Calculated properties

At the r2SCAN+U level, monoclinic NiCoCl4 (P2/m) shows a mass per unit volume of 3.62 g/cm^3 and an energy above the convex hull of competing phases of 58 meV atom⁻¹.

According to r2SCAN+U, monoclinic Y4Fe3O12 (C2) has a mass per unit volume of 5.20 g/cm^3 and an energy above the convex hull of competing phases of 91 meV atom⁻¹.

According to r2SCAN+rVV10, cubic IrAsTe (P2_13) has an electron effective mass in the lightest direction of 0.89 m_0, a largest principal value of the conduction-band effective mass tensor of 0.89 m_0, an electron density-of-states effective mass of 0.85 m_0, an energy separation to the next conduction band at the CBM of 0.57 eV, a smallest vertical gap to the next band up among states near the conduction band edge of 0.46 eV and a minimum eigenvalue of the hole effective-mass tensor of 0.36 m_0.

According to HSE06, LiAsF6 (R-3) has a magnetization M of 0.00 Bohr magnetons per atom.

According to r²SCAN, orthorhombic Ba3Fe2O6 (Imm2) has a volume of 15.6 Å^3/atom.

According to r2SCAN+D4, (H2SO4)2(N3S4)(HSO4) (P1) has a mass per unit volume of 2.14 g/cm^3 and an energy above the convex hull of competing phases of 125 meV atom⁻¹.

According to r2SCAN+U, Li2MnSnO4 (I-4m2) has a calculated min. direct gap of 1.31 eV.

At the r²SCAN level, triclinic LiMnCl3 (P1) shows a calculated min. direct gap of 3.50 eV.

At the r²SCAN level, TiTcO4 (I41md) shows a mass per unit volume of 5.40 g/cm^3, an energy above the convex hull of competing phases of 10 meV atom⁻¹ and a crystal binding energy relative to isolated atoms of 6.20 eV per atom.

Measurements on NiPtF6 (R-3) find a volume of 12.00 Å³/atom (diffraction). At the PBE level, NiPtF6 (P-31c) shows a volume of 12.2 Å^3/atom.

According to PBE, tetragonal Zr4Tc (I4/m) has a volume of 21.1 Å^3/atom.

According to PBE, cubic elemental iodine (Pm-3m) has an E_f of 0.32 eV per atom.

At the r2SCAN+rVV10 level, monoclinic Sr2PdWO6 (P2_1/c) shows a magnetization M of 0.00 Bohr magnetons per atom.

At the r²SCAN level, tetragonal Cu4MnTe4 (I-42m) shows a magnetization M of 0.41 Bohr magnetons per atom.

According to PBEsol+DMFT at 600 K with a fixed double counting, paramagnetic, cubic YZr3Co8In4 (Pm-3m) (double counting: fixed, kelvin: 600) has an energy gap from paramagnetic DMFT of 0.0 eV, a m*/m_DFT from DMFT of 2.0, a Sommerfeld coefficient γ per formula unit from DMFT of 113.3 mJ/(mol K²), a largest long-lived local moment along one axis in paramagnetic DMFT of 0.5 Bohr magnetons and a largest single-axis instantaneous local moment from dynamical mean-field theory of 1.49 Bohr magnetons.

At the r2SCAN+U fit to orders, mean field level, orthorhombic CdMnVO4 (Imma) (transition: Curie) shows a mean-field Curie temperature from energy mapping of 187 K.

In the lab, RbBr3 (Pnma) shows a formation enthalpy of -100 kcal/mol (298 K). According to r²SCAN, tetragonal rubidium tribromide (I4/mcm) has an E_f of -1.03 eV per atom.

At the r²SCAN level, monoclinic NaBiSnS4 (P2/c) shows a mass per unit volume of 4.47 g/cm^3, an energy above the convex hull of competing phases of 32 meV atom⁻¹ and a crystal binding energy relative to isolated atoms of 3.31 eV per atom.

At the DD-r2SCANH with spin-orbit coupling level, cubic caesium lead chloride shows a DD-r²SCANH Eg(min. direct) − Eg(fundamental) of 0.00 eV.

According to r2SCAN+rVV10, BiMnSe2Br (C2/m) has a mass per unit volume of 6.50 g/cm^3, an energy above the convex hull of competing phases of -10 meV atom⁻¹ and a crystal binding energy relative to isolated atoms of 3.36 eV per atom.

Experiment gives SmNiO3 (Pnma) a volume of 10.96 Å³/atom (diffraction). According to PBE, orthorhombic samarium nickel oxide (Pnma) has a volume of 11.2 Å^3/atom.

At the r²SCAN level, tetragonal Y3C4S (P4/mmm) shows a mass per unit volume of 4.72 g/cm^3, a crystal binding energy relative to isolated atoms of 6.47 eV per atom and a DOS at EF of 0.20 per eV per atom.

At the HSE06 level, WOCl3 (Imm2) shows a calculated electronic band gap of 1.39 eV.

Experiment gives AgBr (rock-salt, Fm-3m) a formation enthalpy of -100.6 kJ/mol (298 K). At the r²SCAN level, AgBr (P63/mmc) shows an E_f of -0.42 eV per atom.

According to PBE, tetragonal tetratantalum hafnium pentacarbide (I4/m) has a magnetization M of 0.00 Bohr magnetons per atom.

According to PBE, trigonal IrInSn3 (P3_121) has a volume of 23.8 Å^3/atom.

According to r²SCAN, KNb3O6 (Immm) has a volume of 12.5 Å^3/atom.

In experiments on KFeO2 (Pbca), the volume is 15.55 Å³/atom (diffraction). According to r2SCAN+rVV10, tetragonal potassium monoferrite (I-42d) has a volume of 15.3 Å^3/atom.

At the r²SCAN level, rhombohedral LiWN2 (R3m) (remark: the magnetic order is undecided) shows a maximum on-site magnetic moment of 0.15 Bohr magnetons, a magnetisation μ0M of 0.15 T, a magnitude of the spin polarisation of the Fermi-level density of states of 53 % and a FM stabilisation energy against the most favourable competing order of 1 meV per magnetic atom.

According to r2SCAN+rVV10, Tl2GeTe3 (Pnma) has a compression modulus of 23 GPa.

According to r2SCAN+rVV10, LiSrSb (Pnma) has an E_f of -1.14 eV per atom.

According to r²SCAN, cubic Ca6PtPbN2 (Fm-3m) has a magnetization M of 0.00 Bohr magnetons per atom.